First-principles data

| formula | space group | case | theory | result | experimental value |
|---|---|---|---|---|---|
| N3ThV | #161 | temperature: 300 | Boltzmann equation in the hybrid HSE06 | mean phonon thermal conductivity at 300 K from Boltzmann transport with the HSE06 hybrid functional 4.56 W/mK; smallest eigenvalue of κ_lat (HSE06, phonon BTE, T = 300 K) 4.54 W/mK; max/min LTC anisotropy at 300 K (DFT-HSE06 + BTE) 1.01; HSE06-BTE average phonon linewidth normalized by frequency at 300 K 3.12 %; off-diagonal fraction κ_OD/κ_L at 300 K from phonon Boltzmann transport at the HSE06 level 12.55 % | - |
| MnO6Ti2 | #136 | - | r2SCAN+U | mass per unit volume 4.52 g/cm3; energy relative to competing phases 17 meV per atom | - |
| Fe3Ge | Pm-3m | - | r2SCAN meta-GGA | V/N 12.3 Å³/atom | Fe3Ge (P63/mmc): volume = 12.21 Å³/atom (diffraction) |
| wurtzite CdTe | - | - | r2SCAN meta-GGA | incompressibility 40 GPa | CdTe (zincblende, F-43m): bulk modulus = 42 GPa |
| MoSe2 | #160 | - | HSE06+D3 | calculated lowest direct bandgap 2.11 eV; mass per unit volume 7.47 g/cm3; energy relative to competing phases -239 meV per atom | MoSe2 (2H, P63/mmc): smallest direct gap = 1.69 eV (single crystal, 77 K, A exciton series limit, E perpendicular to c, exciton absorption series); MoSe2 (hexagonal, P63/mmc): density = 6.9 g/cm³ (298 K) |
| GeK7O8P | #4 | - | HSE06 hybrid DFT | calculated E_gap 4.45 eV | - |
| Nb2O3 | C2/c | - | r2SCAN meta-GGA | net magnetic moment μ 0.00 Bohr magnetons per atom | - |
| Na2S3 | #44 | - | r2SCAN+rVV10 | net magnetic moment μ 0.00 Bohr magnetons per atom | - |
| BaRb2SnTe4 | #18 | temperature: 300 | HSE06 hybrid DFT | largest principal value of the lattice thermal conductivity tensor at 300 K (HSE06, phonon BTE) 0.46 W/mK; isotopically pure mean κ_L at 300 K (HSE06, BTE) 0.35 W/mK; four-phonon scattering fraction for heat-carrying phonons at 300 K (BTE, HSE06) 17.9 %; thermal-conductivity-weighted median phonon mean free path at 300 K from HSE06 BTE calculations 6.7 nm; κ_lat (a axis, 300 K, HSE06 BTE) 0.46 W/mK; HSE06-BTE κ_l ∥ b at 300 K 0.37 W/mK | - |
| inverse Heusler CoFe2Si | #216 | (210) surface | r2SCAN meta-GGA | γ_surf 2.51 J/m^2 | - |
| MgSc2S4 | Fd-3m | - | r2SCAN meta-GGA | shear elastic modulus 29 GPa; Young's modulus E 78 GPa | - |
| Mg3N11Zr8 | #166 | - | r2SCAN meta-GGA | V/N 11.7 Å³/atom | - |
| BaBiTl | #156 | - | r2SCAN+rVV10 | formation energy -0.76 eV/atom | - |
| LiN4Ti3 | #65 | - | a learned potential, quasi-harmonic to first order, on a structure that the potential relaxed and DFT didn't | direction-averaged linear CTE at 300 K (MLIP) 9.0 10⁻⁶/K; linear thermal expansivity α averaged over 300–1000 K with a machine-learned force field 10.9 10⁻⁶/K; Grüneisen parameter γ at 300 K (MLIP) 1.99; thermal pressure coefficient αK_T at 300 K (MLIP) 6.35 MPa/K; a-axis CTE at 300 K (MLIP) 10.0 10⁻⁶/K; b-axis CTE at 300 K (ML potential) 8.3 10⁻⁶/K | - |
| AlGeNaO4 | #62 | - | HSE06 hybrid DFT | calculated lowest direct bandgap 5.20 eV; mass per unit volume 4.68 g/cm3 | - |
| H2NY2 | #164 | - | r2SCAN+D4 | mass per unit volume 5.12 g/cm3; energy relative to competing phases 14 meV per atom; density of states at the Fermi energy 0.31 per eV per atom | - |
| Al6Mn | #63 | - | r2SCAN meta-GGA | incompressibility 91 GPa | - |
| ErHg2Mg | #225 | - | DFT-LDA | shear elastic modulus 31 GPa; Young's modulus E 83 GPa | - |
| TiOSe | I4/m | (110) surface | r2SCAN+rVV10 | work function 5.73 eV | - |
| Ru4Sc3Th | #166 | - | r2SCAN meta-GGA | V/N 17.6 Å³/atom | - |
| Re2TiV | #225 | - | r2SCAN meta-GGA | mass per unit volume 13.66 g/cm3; energy relative to competing phases 11 meV per atom; cohesive energy of the solid 6.56 eV/atom; density of states at the Fermi energy 0.50 per eV per atom | - |
| GaO4V | #63 | carriers: holes | PBEsol, with the gap widened to HSE06's | optical dielectric constant ε_∞ with the gap opened to match HSE06 3.9; static dielectric constant with the band gap corrected to the HSE06 value 10.4 | - |
| Ca3O8Pb2Sr3 | #160 | (11-20) surface | r2SCAN meta-GGA | γ_surf 0.57 J/m^2 | - |
| AsGa4Sb3 | #121 | - | Boltzmann equation in r2SCAN+rVV10 | coherence fraction κ_C/(κ_P + κ_C) at 300 K from r2SCAN BTE calculations 1.00 %; κ_L,max/κ_L,min at 300 K (r2SCAN, BTE) 1.15; minimum over directions of the lattice thermal conductivity κ_l at 300 K from r2SCAN Boltzmann transport 19.94 W/mK; mean fractional phonon linewidth at T = 300 K from r²SCAN Boltzmann transport calculations 0.50 %; isotropic average of the lattice thermal conductivity tensor at 300 K (Boltzmann transport, r2SCAN meta-GGA) 21.94 W/mK | GaAs0.25Sb0.75 (alloy, F-43m): thermal conductivity = 0.058 W/(cm K) (ceramic, 300 K, total, hot pressed) |
| BRe3 | #167 | - | r2SCAN meta-GGA | net magnetic moment μ 0.00 Bohr magnetons per atom | - |
| In11N12Y | #8 | - | r2SCAN+rVV10 | incompressibility 141 GPa | - |
| ScH3 | Fm-3m | - | r2SCAN meta-GGA | net transport spin polarization along the majority-spin direction 0.00 %; lowest plasma frequency ω_p along any direction 2.65 eV; maximum plasma frequency over all directions 2.65 eV; ρ × λ 27.1 10⁻¹⁶ Ω m²; ρλ figure of merit along the optimum axis 27.1 10⁻¹⁶ Ω m²; resistivity–mean free path product along the least favorable axis 27.1 10⁻¹⁶ Ω m² | - |
| AlCa2GaO5 | #46 | (010) surface | r2SCAN meta-GGA | γ_surf 1.46 J/m^2 | - |
| F30Hf5O2Tl10 | #2 | - | r2SCAN+rVV10 | V/N 16.4 Å³/atom | - |
| Cl2Zr | #194 | - | r2SCAN meta-GGA | calculated Kane energy E_P of the lowest direct interband transition 0.04 eV; calculated optical absorption edge minus bandgap 0.60 eV | - |
| Ga | #58 | - | r2SCAN meta-GGA | V/N 19.3 Å³/atom | Ga (Cmcm): volume = 18.68 Å³/atom (257 K, diffraction) |
| wurtzite AlSb | P63mc | - | G₀W₀@r2SCAN (with r2SCAN's spin-orbit coupling added) | calculated lowest direct G₀W₀ quasiparticle gap including SOC 1.69 eV; calculated energy difference between the lowest direct and fundamental quasiparticle gaps (G₀W₀ including spin–orbit coupling) 0.00 eV | - |